{"formula": "Na₂O", "sg": "Pn3̄m, cubic", "experimental value": "Na2O (Fm-3m): volume 14.25 Å³/atom (diffraction)", "xc": "LDA+U", "volume [Å³/atom]": 19.7}
{"formula": "Ti2MoCN2", "sg": "P3m1", "xc": "DFT (PBEsol)", "DOS near EF (about ±0.2 eV) [states/eV per atom]": 0.454}
{"formula": "Ti₅NbN₆", "sg": "P3̄m1, trigonal", "xc": "GFN1-xTB (tight binding)", "lowest zone-centre optic mode frequency (negative when imaginary) [cm^-1]": 72.83}
{"formula": "ordered Al₀.₅In₁.₅O₃", "sg": "R3̄, rhombohedral", "case": "R3 order with 12% unlike pairs", "xc": "DFT (r2SCAN)", "enthalpy of formation [eV atom⁻¹]": -2.17}
{"formula": "TiNiCu2Al8", "sg": "P422", "case": "-2.4% biaxial strain in the (110) plane", "xc": "DFT (PBEsol)", "DOS near EF (about ±0.4 eV) [states/eV per atom]": 0.449, "E(ε) − E(0) [meV atom⁻¹]": 8.011, "mean in-plane normal stress in the tension-positive convention [GPa]": -3.853}
{"formula": "In₂Al₂N₃As", "sg": "Pm, monoclinic", "case": "+2.25% shear strain between [100] and [010]", "xc": "DFT (PBEsol)", "calculated band gap [eV]": 0.00}
{"formula": "VPtS₄", "sg": "P2/m, monoclinic", "case": "at 1 GPa", "xc": "DFT (LDA)", "net magnetic moment μ [μB/atom]": 0.18}
{"formula": "Pb₃SnS₂Se₂", "sg": "Pmmm, orthorhombic", "case": "-3% uniaxial strain along [100]", "xc": "DFT (PBE)", "volume [Å³/atom]": 27.8}
{"formula": "Sb₂O₃", "sg": "Pccn, orthorhombic", "case": "+3% biaxial strain in the (001) plane", "experimental value": "unstrained Sb2O3 (Pccn): band gap 3.32 eV (powder, UV-Vis diffuse reflectance)", "xc": "HSE06@PBE", "calculated smallest valence-to-conduction band gap at the same k-point [eV]": 3.170}
{"formula": "K₂ZnZrO₄", "sg": "F4̄3m, cubic", "xc": "MACE-MPA-0 (machine-learned potential)", "lowest zone-centre optic mode frequency (negative when imaginary) [cm^-1]": -171.1}
{"formula": "ordered Si₀.₅Ge₀.₁₂₅Sn₀.₃₇₅", "sg": "P2, monoclinic", "case": "-2% biaxial strain in the (001) plane", "xc": "DFT (PBE)", "DOS near EF (about ±0.2 eV) [states/eV per atom]": 0.041, "E(ε) − E(0) [meV atom⁻¹]": 7.094, "mean in-plane normal stress in the tension-positive convention [GPa]": -2.218}
{"formula": "NbMoCSi", "sg": "P3m1", "case": "P3m1 order with 14% unlike pairs", "xc": "rSCAN", "calculated band gap [eV]": 0.00}
{"formula": "TaNbC2", "sg": "P-6", "case": "on the lattice of TaNbN2", "xc": "DFT (PBEsol)", "DOS near EF (about ±0.4 eV) [states/eV per atom]": 0.572}
{"formula": "ReSSe", "case": "nanosheet", "xc": "DFT (LDA)", "DOS near EF (about ±0.2 eV) [states/eV per atom]": 0.541}
{"formula": "TiTaCN", "sg": "R3m, rhombohedral", "xc": "DFT (r2SCAN)", "volume [Å³/atom]": 10.4}
{"formula": "TaVSe5", "sg": "I4mm", "xc": "DFT (PBE)", "net magnetic moment μ [μB/atom]": 0.12}
{"formula": "ordered TiSe₁.₅Te₀.₅", "sg": "P3m1, trigonal", "case": "+1% biaxial strain in the (0001) plane", "xc": "PBE+D3(BJ)", "density of states at the Fermi energy [states/eV per atom]": 0.491, "E(ε) − E(0) [meV atom⁻¹]": 1.388, "mean in-plane normal stress in the tension-positive convention [GPa]": 1.107}
{"formula": "SrCaTiSnO₆", "sg": "I4̄, tetragonal", "xc": "DFT (PBE)", "volume [Å³/atom]": 12.6}
{"formula": "ZrSi₂O₆", "sg": "C222, orthorhombic", "xc": "HSE06@PBE", "calculated smallest valence-to-conduction band gap at the same k-point [eV]": 6.960}
{"formula": "MnCoPd₂", "sg": "Pmmm, orthorhombic", "case": "+2.4% biaxial strain in the (100) plane, other dimensions held", "xc": "DFT (PBE)", "average distance from each atom to its closest neighbor [Å]": 2.730, "shortest Mn–neighbor distance in the first coordination shell [Å]": 2.760, "d_max from Mn to its first coordination shell [Å]": 2.798}
{"formula": "Mg2CdZnO4", "sg": "C2/m", "case": "+1% biaxial strain in the (100) plane", "xc": "DFT (PBEsol)", "calculated band gap [eV]": 0.61}
{"formula": "Fe₆Co", "sg": "C2/m, monoclinic", "case": "+0.8% biaxial strain in the (001) plane", "xc": "PET-OMat-S (machine-learned potential)", "volume [Å³/atom]": 11.6}
{"formula": "Li₅AgCl₆", "sg": "P3̄m1, trigonal", "case": "-4.5% uniaxial strain along [1-100], other dimensions held", "xc": "HSE06@PBE", "calculated smallest valence-to-conduction band gap at the same k-point [eV]": 5.076}
{"formula": "ordered Ta₀.₂₅Nb₀.₇₅P", "sg": "C2/m, monoclinic", "xc": "PET-OMat-S (machine-learned potential)", "bulk modulus B [GPa]": 166}